Compound	Space group	System	Theory	Remark	Result	lab value
TaCo₂B₂	C2/m	(112) face	r2SCAN meta-GGA	-	γ_surf 2.71 J/m²	-
NaFeTi₃O₈	Cm	-	r2SCAN+U	-	net spin moment 0.00 μB/atom	-
Ca₂Fe₇O₁₁	C2/m	-	r2SCAN+U	-	net spin moment 0.00 μB/atom	-
Ir₂Pt₄Si₅	P2₁/m	-	r2SCAN meta-GGA	-	theoretical density 13.13 g/cc; E_coh 6.17 eV per atom; N(E_F) 0.263 per eV per atom	-
Ca₅V₃O₁₂	Pnma	-	HSE06 hybrid DFT	-	calculated E_gap 0.62 eV	-
La₂PtZn	P2₁/m	-	r2SCAN meta-GGA	-	compression modulus 60 GPa	-
BaNb₇O₉	P4/mmm	-	PBEsol+DMFT at 600 K, paramagnetic	-	m*/m_band (DMFT) 1.11; Sommerfeld constant per formula unit calculated within DMFT 13.0 mJ/(mol K²); DMFT instantaneous local magnetic moment 1.58 μB; long-time local moment from DMFT 0.12 μB; PM-state E_gap (DMFT) 0.0 eV	-
Mn₂Al₁₃	P-1	(001) face	r2SCAN meta-GGA	perhaps lowered by a distortion	γ_surf 1.05 J/m²	-
NbCoB₂	Pnma	-	GGA-PBEsol	-	G-modulus 186 GPa; Young's modulus 462 GPa	-
Nd₂Ti₃O₈Cl₂	Pbcn	-	r2SCAN+rVV10	-	formation energy -3.42 eV per atom	-
Be2SeS	R3m	-	r2SCAN meta-GGA	-	G-modulus 63 GPa; Young's modulus 152 GPa	-
scheelite-type BaMoO4	I41/a	gap: HSE06, wavelength: 589, thickness: 500	r2SCAN+U with independent particles and HSE06's gap, where absorption reaches 1 per μm	-	absorption onset (α = 1 μm⁻¹) 5.67 eV	-
ZrNiZn4	Pmma	(100) surface, no spin	r2SCAN meta-GGA	-	vacuum work function 4.20 eV	-
NaGe2VO6	C2/c	-	r2SCAN+U	-	G-modulus 53 GPa; Young's modulus 136 GPa	-
Al₂CS	R-3m	-	r2SCAN+rVV10	-	theoretical density 2.63 g/cc; decomposition energy ΔE_d (compound minus competing phases) 7 meV/atom; E_coh 5.29 eV per atom	-
CuAl2-type iron digermanide	-	(312) face	r2SCAN meta-GGA	-	γ_surf 1.23 J/m²	-
ZrTiMo	Imma	-	PBEsol+DMFT at 600 K with a fixed double counting, paramagnetic	-	PM-state E_gap (DMFT) 0.0 eV; m*/m_band (DMFT) 1.09; Sommerfeld constant per formula unit calculated within DMFT 8.6 mJ/(mol K²); DMFT instantaneous local magnetic moment 1.753 μB; long-time local moment from DMFT 0.13 μB	-
cesium aluminate	Fd-3m	-	r2SCAN meta-GGA	-	cell volume per atom 16.8 Å³/atom	volume 16.60 Å³/atom (diffraction)
Li₃P₁₁	R3	-	r2SCAN+rVV10	-	formation energy -0.21 eV per atom	-
Sr₂Ti₆O₁₃	C2/m	(20-1) face	r2SCAN meta-GGA	-	γ_surf 0.83 J/m²	-
spinel MnRh₂O₄	-	-	HSE06 hybrid DFT	-	maximum local magnetic moment 4.07 μB; saturation magnetization 0.00 T; FM stabilisation energy against the most favourable competing order -10 meV per magnetic atom	-
double perovskite Ba₂MnMoO₆	-	-	PBEsol+DMFT at 600 K, paramagnetic	-	largest unscreened (instantaneous) local moment along one axis within DMFT 4.81 μB; largest long-lived local moment along one axis in paramagnetic DMFT 4.78 μB; DMFT band gap in the paramagnetic phase 1.53 eV	-
HfMnSi	Pnma	-	PBEsol+DMFT at 600 K with a fixed double counting, paramagnetic	-	PM-state E_gap (DMFT) 0.0 eV; largest unscreened (instantaneous) local moment along one axis within DMFT 2.67 μB; largest long-lived local moment along one axis in paramagnetic DMFT 1.97 μB	-
tetragonal Rb₂KScF₆	-	(100) face	r2SCAN meta-GGA	-	γ_surf 0.38 J/m²	-